Calculations on Ti4IrAu (space group P4/mmm) with r2SCAN meta-GGA yield a V/N of 16.2 Å³ per atom.
Calculations on VNi2Pt (space group I4/mmm) with r2SCAN meta-GGA yield a V/N of 12.2 Å³ per atom.
With r2SCAN meta-GGA, we obtain for MgIn3Ga2 (space group C2/m) a V/N of 22.9 Å³ per atom.
With r2SCAN meta-GGA, we obtain for Co2Ni5Pt2 (space group C2/m) a V/N of 11.8 Å³ per atom.
Calculations on Sr2Ni3CuGe4 (space group P-4m2) with r2SCAN meta-GGA yield a V/N of 17.5 Å³ per atom.
With r2SCAN meta-GGA, we obtain for Nb10Ge6S (space group P-31m) a V/N of 16.4 Å³ per atom.
Calculations on Mg3Ag4Ga (space group R-3m) with r2SCAN meta-GGA yield a V/N of 17.5 Å³ per atom.
Measurements on K3Ta2AsSe11 (Cc) find a volume of 27.78 Å³/atom (diffraction). With r²SCAN+rVV10, we obtain for K3Ta2AsSe11 (space group Cc) a V/N of 27.6 Å³ per atom.